Calculations on stishovite (silica) [P4₂/mnm, #136] with HSE06@PBE yield a calculated band gap of 7.52 eV. In the lab, SiO2 (P42/mnm) shows an optical gap of 8.75 eV (single crystal, 290 K, optical absorption threshold).
Calculations on LaYO3 [P3m1] with HSE06@PBE yield a calculated band gap of 5.92 eV.
With PBE, we obtain for WNbO₄ [Cmmm, #65] (+3% biaxial strain parallel to (001)) a calculated band gap of 0.00 eV.
Calculations on Hf2TiS3Se3 [Cm] with HSE06 yield a calculated band gap of 0.92 eV.
With r2SCAN, we obtain for Y₄Sb₂Te₃ [P4̄3m, #215] (at the lattice parameters of Y₄As₂Te₃) a calculated band gap of 0.00 eV.
Calculations on C₂SiN₄ [Cc, #9] with HSE06@PBE yield a calculated band gap of 2.93 eV.
With PBEsol0, we obtain for AlLaPAs [P3m1, #156] a calculated band gap of 1.28 eV.
Calculations on cubic indium phosphide [F4̄3m, #216] with LDA yield a calculated band gap of 0.59 eV. As measured, it has a band gap of 1.34 eV (zinc blende, 300 K).
Calculations on c-boron nitride (ε_[110] = +2.4%, uniaxial) with GW (G0W0 from PBE) yield a calculated band gap of 5.72 eV. Experimentally, unstrained BN (zinc blende, F-43m) has a band gap of 6.1 eV (indirect).
With PBE, we obtain for a free-standing 2D crystal of Pt₃HfSe₈ (isotropic in-plane strain of +1.6%) a calculated band gap of 0.82 eV.
Calculations on Cd4SSeTe2 [Pm] (-2.4% biaxial strain in the (001) plane) with HSE06 yield a calculated band gap of 0.68 eV.
Calculations on In4NPAs2 [Cm] (-1% biaxial strain in the (001) plane) with HSE06 (remark: doubtful: the step to a band edge, which was taken from another method's bands, may not hold here) yield a calculated band gap of 0.00 eV.
With HSE06@PBE, we obtain for ordered MoSe₀.₅Te₁.₅ [P3m1, #156] (+1.2% biaxial strain parallel to (0001)) a calculated band gap of 0.95 eV.
Calculations on ThIr2Si2 [P4/nmm] (-1.5% biaxial strain in the (001) plane) with LAK yield a calculated band gap of 0.00 eV. In the lab, unstrained ThIr2Si2 (P4/nmm) shows a band gap of 0 eV (a metal, no gap).
Calculations on GeTa₂C₂Sn [P3m1, #156] (biaxially strained by +1% in the (0001) plane, cell otherwise fixed) with PBE yield a calculated band gap of 0.00 eV.
Calculations on CuPt-ordered GaAlAs2 [R3m] (+3% uniaxial strain along [1-100], other dimensions held) with PBE+D3(BJ) yield a calculated band gap of 0.57 eV.
With r2SCAN, we obtain for CdCu3SnSiO8 [R3m] (-3% biaxial strain in the (0001) plane) a calculated band gap of 1.07 eV.
With GW (G0W0 from PBE), we obtain for tetragonal zirconia (external pressure of 5 GPa) a calculated band gap of 5.58 eV. Measurements on ZrO2 (tetragonal, P42/nmc) at ambient pressure find a band gap of 5.8 eV.
With PBE, we obtain for La2FeAlO6 [R-3] a calculated band gap of 0.19 eV.
With vdW-DF-cx, we obtain for IrAl3 [R-3m] (-0.8% uniaxial strain along [1-100]) a calculated band gap of 0.00 eV.
Calculations on Pb₂Sr₂O₃S [Fmm2, #42] (biaxially strained by +1.6% in the (001) plane, cell otherwise fixed) with HSE06@PBE yield a calculated band gap of 1.23 eV.
Calculations on ZrAlLuO₅ [Amm2, #38] (external pressure of 6 GPa) with HSE06 yield a calculated band gap of 5.31 eV.
Calculations on GaB₂N₃ [Fmm2, #42] with r²SCAN+rVV10 yield a calculated band gap of 3.32 eV.
With MS2, we obtain for WLa₂MgO₆ [R3̄, #148] (+1.2% biaxial strain parallel to (112̄0)) (remark: doubtful: the gap is so narrow that the bands may be crossed or inverted) a calculated band gap of 0.04 eV.
Calculations on Al₅NbTi₂ [Pmm2, #25] (biaxially strained by -3% in the (100) plane, cell otherwise fixed) with LDA yield a calculated band gap of 0.00 eV.
With HSE06@PBE, we obtain for cubic perovskite strontium zirconate a calculated band gap of 5.25 eV.
With GW (G0W0 from PBE), we obtain for antifluorite sodium telluride (ε_[111] = +1.6%, uniaxial) a calculated band gap of 3.31 eV.
With LDA, we obtain for ZrGeSi [F222, #22] a calculated band gap of 0.00 eV.
With HSE06@PBE, we obtain for WMo3S5Se3 [Pm] a calculated band gap of 1.22 eV.
With PBEsol, we obtain for Ga₂Cu₂S₃Se [P1, #1] (C2 configuration, 50% heteroatomic pairs) (remark: doubtful) a calculated band gap of 0.66 eV. Experimentally, CuGaS1.5Se0.5 (alloy, I-42d) has an optical gap of 2.14 eV (temperature not clearly stated, probably 77 K, absorption).
With B3LYP, we obtain for ordered ZnS₀.₇₅Se₀.₂₅ [P3m1, #156] a calculated band gap of 2.98 eV.
Calculations on Nb₃TaAs₂P₂ [Pmm2, #25] with optB88-vdW yield a calculated band gap of 0.00 eV.